[DFT-PBE] Rb2SnO2 in P212121, -1.5% biaxial strain in the (001) plane: unit cell dimension a = 5.807 Å, length of lattice vector b = 7.533 Å, cell length c = 11.53 Å, ρ_calc = 4.235 g/cc, average nearest-neighbor distance ⟨d_NN⟩ = 2.371 Å, shortest bond length from Sn to its first coordination sphere = 2.028 Å; vs experiment: Rb2SnO2 (P212121): a = 5.761, b = 7.493, c = 11.167 Å (diffraction, on the paper's own axes)
[DFT-PBEsol] Al2AsSb in No. 156, biaxial ε_∥ = +1%, (0001) plane: unit cell dimension a = 4.218 Å, cell length c = 6.855 Å, ρ_calc = 3.940 g/cc, average nearest-neighbor distance ⟨d_NN⟩ = 2.530 Å, shortest bond length from Sb to its first coordination sphere = 2.626 Å, distance from Sb to its farthest first-shell neighbor = 2.672 Å
[DFT-PBE] LiMoN2 in R3m: unit cell dimension a = 2.902 Å, cell length c = 16.01 Å, ρ_calc = 5.586 g/cc, average nearest-neighbor distance ⟨d_NN⟩ = 2.092 Å, shortest bond length from N to its first coordination sphere = 2.071 Å, distance from N to its farthest first-shell neighbor = 2.449 Å; vs experiment: a = 2.867, c = 15.801 Å (powder, neutron diffraction)
[PBE+U] VNiK2F8 in No. 13: unit cell dimension a = 7.745 Å, length of lattice vector b = 6.043 Å, cell length c = 10.86 Å, angle β between the conventional lattice vectors a and c = 134.5 degrees
[r2SCAN+rVV10] NbBiPb2O6 in No. 25, P = 4 GPa: unit cell dimension a = 3.929 Å, length of lattice vector b = 7.862 Å, cell length c = 5.048 Å, ρ_calc = 8.649 g/cc, average nearest-neighbor distance ⟨d_NN⟩ = 2.069 Å, shortest bond length from Pb to its first coordination sphere = 2.313 Å
[DFT-PBEsol] PtCo10Fe3 in No. 156, biaxial ε_∥ = +2%, (0001) plane: unit cell dimension a = 2.559 Å, cell length c = 27.96 Å, ρ_calc = 9.971 g/cc, average nearest-neighbor distance ⟨d_NN⟩ = 2.448 Å, shortest bond length from Co to its first coordination sphere = 2.409 Å, distance from Co to its farthest first-shell neighbor = 2.655 Å
[DFT-PBEsol] TaYO4 in No. 115, P = 2 GPa: unit cell dimension a = 3.538 Å, cell length c = 5.311 Å, ρ_calc = 8.338 g/cc, average nearest-neighbor distance ⟨d_NN⟩ = 2.089 Å, shortest bond length from O to its first coordination sphere = 2.014 Å, distance from O to its farthest first-shell neighbor = 2.541 Å; vs experiment: TaYO4 (phase not stated) at ambient pressure: density 7.5 g/cm³ (Nb-activated phosphor)
[DFT-PBE] CuAl7 in R-3m: unit cell dimension a = 2.855 Å, cell length c = 53.81 Å, ρ_calc = 3.311 g/cc, average nearest-neighbor distance ⟨d_NN⟩ = 2.750 Å
[DFT-PBE] SnNiAs2 in No. 160, +2% [11-20] uniaxial strain: unit cell dimension a = 3.978 Å, cell length c = 20.36 Å, ρ_calc = 5.756 g/cc, average nearest-neighbor distance ⟨d_NN⟩ = 2.410 Å, shortest bond length from Ni to its first coordination sphere = 2.315 Å, distance from Ni to its farthest first-shell neighbor = 2.361 Å
[DFT-PBEsol] HgZn2Se3 in Immm: unit cell dimension a = 3.813 Å, length of lattice vector b = 5.406 Å, cell length c = 11.61 Å, ρ_calc = 7.884 g/cc, average nearest-neighbor distance ⟨d_NN⟩ = 2.626 Å
[DFT-PBE] CoMnSr2O6 in No. 123, biaxial ε_∥ = -1%, (110) plane: unit cell dimension a = 3.800 Å, cell length c = 7.711 Å, ρ_calc = 5.742 g/cc, average nearest-neighbor distance ⟨d_NN⟩ = 2.054 Å, shortest bond length from O to its first coordination sphere = 1.900 Å, distance from O to its farthest first-shell neighbor = 1.951 Å
[PBE+D3(BJ)] SbTaS2Se2 in P-6m2, -0.5% uniaxial strain along [11-20]: unit cell dimension a = 3.487 Å, cell length c = 12.43 Å, ρ_calc = 6.678 g/cc, average nearest-neighbor distance ⟨d_NN⟩ = 2.627 Å, shortest bond length from S to its first coordination sphere = 2.647 Å, distance from S to its farthest first-shell neighbor = 2.652 Å
[DFT-PBEsol] Ti2SrBaO6 in No. 123: unit cell dimension a = 5.576 Å, cell length c = 3.937 Å, ρ_calc = 5.653 g/cc, average nearest-neighbor distance ⟨d_NN⟩ = 2.131 Å, shortest bond length from Ba to its first coordination sphere = 2.788 Å, distance from Ba to its farthest first-shell neighbor = 2.808 Å
[DFT-PBEsol] chalcopyrite GaCuSe2: unit cell dimension a = 5.590 Å, cell length c = 11.12 Å, ρ_calc = 5.568 g/cc, average nearest-neighbor distance ⟨d_NN⟩ = 2.402 Å, shortest bond length from Se to its first coordination sphere = 2.388 Å, distance from Se to its farthest first-shell neighbor = 2.444 Å; vs experiment: a = 5.613, c = 11.022 Å (chalcopyrite, powder XRD), density 5.56 g/cm³ (chalcopyrite)
[DFT-PBEsol] Ga3NPAs in No. 8, biaxial ε_∥ = -0.5%, (001) plane: unit cell dimension a = 12.16 Å, length of lattice vector b = 3.656 Å, cell length c = 10.34 Å, ρ_calc = 5.237 g/cc, average nearest-neighbor distance ⟨d_NN⟩ = 2.110 Å, shortest bond length from P to its first coordination sphere = 2.322 Å
[PBE+D3(BJ)] NbWS4 in No. 187, biaxial ε_∥ = +0.5%, (0001) plane: unit cell dimension a = 3.241 Å, cell length c = 11.98 Å, ρ_calc = 6.173 g/cc, average nearest-neighbor distance ⟨d_NN⟩ = 2.438 Å, shortest bond length from Nb to its first coordination sphere = 2.452 Å, distance from Nb to its farthest first-shell neighbor = 2.452 Å
[DFT-PBE] InAlPAs in Pmm2, at 2 GPa: unit cell dimension a = 4.068 Å, length of lattice vector b = 4.098 Å, cell length c = 5.786 Å, ρ_calc = 4.264 g/cc, average nearest-neighbor distance ⟨d_NN⟩ = 2.452 Å, shortest bond length from Al to its first coordination sphere = 2.397 Å
[DFT-PBE] Ni4GeSi in No. 187, P = 6 GPa: unit cell dimension a = 3.936 Å, cell length c = 4.985 Å, ρ_calc = 8.329 g/cc, average nearest-neighbor distance ⟨d_NN⟩ = 2.331 Å, shortest bond length from Ge to its first coordination sphere = 2.272 Å, distance from Ge to its farthest first-shell neighbor = 2.602 Å
[DFT-PBEsol] ReMg4N4 in No. 215: unit cell dimension a = 4.818 Å, ρ_calc = 5.040 g/cc, average nearest-neighbor distance ⟨d_NN⟩ = 2.065 Å, shortest bond length from Mg to its first coordination sphere = 2.109 Å, distance from Mg to its farthest first-shell neighbor = 2.409 Å
[PBE+U] Cr3MgO7 in No. 148: unit cell dimension a = 7.738 Å, cell length c = 14.69 Å
[PBE+U] MnCrSnO4 in No. 19: unit cell dimension a = 5.419 Å, length of lattice vector b = 6.266 Å, cell length c = 11.21 Å
[DFT-PBEsol] ZnCuCdTe3 in No. 44, +0.5% [010] uniaxial strain: unit cell dimension a = 4.277 Å, length of lattice vector b = 4.330 Å, cell length c = 18.50 Å, ρ_calc = 6.049 g/cc, average nearest-neighbor distance ⟨d_NN⟩ = 2.608 Å, shortest bond length from Cd to its first coordination sphere = 2.785 Å
[DFT-PBEsol] Pt2Si in No. 189, biaxial ε_∥ = -2.4%, (0001) plane: unit cell dimension a = 6.335 Å, cell length c = 3.681 Å, ρ_calc = 16.29 g/cc, average nearest-neighbor distance ⟨d_NN⟩ = 2.390 Å, shortest bond length from Pt to its first coordination sphere = 2.338 Å, distance from Pt to its farthest first-shell neighbor = 2.853 Å; vs experiment: unstrained Pt2Si (Fe2P type, P-62m): a = 6.44, c = 3.573 Å; unstrained Pt2Si (β, Fe2P type, P-62m): density 16.271 g/cm³ (X-ray density)
[rev-vdW-DF2] PbBrI in No. 156, biaxial ε_∥ = -0.8%, (0001) plane: unit cell dimension a = 4.459 Å, cell length c = 6.697 Å, ρ_calc = 5.962 g/cc, average nearest-neighbor distance ⟨d_NN⟩ = 3.121 Å, shortest bond length from Pb to its first coordination sphere = 3.066 Å, distance from Pb to its farthest first-shell neighbor = 3.233 Å
[DFT-PBEsol] half-Heusler SnNiTi: unit cell dimension a = 5.870 Å, ρ_calc = 7.399 g/cc, average nearest-neighbor distance ⟨d_NN⟩ = 2.542 Å; vs experiment: a = 5.93 Å (half-Heusler, MgAgAs type), density 7.14 g/cm³ (AgAsMg type, powder, X-ray density)
[DFT-PBE] Zr2NbO6 in P-3m1, +3% biaxial strain in the (0001) plane: unit cell dimension a = 3.689 Å, cell length c = 8.445 Å, ρ_calc = 6.195 g/cc, average nearest-neighbor distance ⟨d_NN⟩ = 2.151 Å, shortest bond length from Nb to its first coordination sphere = 2.104 Å, distance from Nb to its farthest first-shell neighbor = 2.214 Å
[DFT-PBE] In2NAs in No. 160: unit cell dimension a = 3.929 Å, cell length c = 20.01 Å, ρ_calc = 5.933 g/cc, average nearest-neighbor distance ⟨d_NN⟩ = 2.322 Å, shortest bond length from In to its first coordination sphere = 2.185 Å, distance from In to its farthest first-shell neighbor = 2.339 Å
[DFT-PBEsol] Sn2GeSi3N8 in Pm, -2% biaxial strain in the (001) plane: unit cell dimension a = 7.871 Å, length of lattice vector b = 3.025 Å, cell length c = 8.151 Å, ρ_calc = 4.884 g/cc, average nearest-neighbor distance ⟨d_NN⟩ = 1.784 Å, shortest bond length from Ge to its first coordination sphere = 1.819 Å
[DFT-PBEsol] Pt2Mn3Mo3 in No. 187, +0.8% [1-100] uniaxial strain: unit cell dimension a = 5.466 Å, cell length c = 4.216 Å, ρ_calc = 12.90 g/cc, average nearest-neighbor distance ⟨d_NN⟩ = 2.565 Å, shortest bond length from Mo to its first coordination sphere = 2.563 Å, distance from Mo to its farthest first-shell neighbor = 2.888 Å
[DFT-PBEsol] YLaO3 in No. 156, P = 10 GPa: unit cell dimension a = 3.732 Å, cell length c = 5.665 Å, ρ_calc = 6.704 g/cc, average nearest-neighbor distance ⟨d_NN⟩ = 2.270 Å
[DFT-PBEsol] Ti2SiGe in Pmmm: unit cell dimension a = 3.624 Å, length of lattice vector b = 3.768 Å, cell length c = 4.349 Å, ρ_calc = 5.494 g/cc, average nearest-neighbor distance ⟨d_NN⟩ = 2.614 Å
[DFT-PBEsol] Nb5P6 in No. 193, biaxial ε_∥ = -1.5%, (0001) plane: unit cell dimension a = 5.918 Å, cell length c = 11.68 Å, ρ_calc = 6.095 g/cc, average nearest-neighbor distance ⟨d_NN⟩ = 2.474 Å, shortest bond length from Nb to its first coordination sphere = 2.473 Å, distance from Nb to its farthest first-shell neighbor = 2.577 Å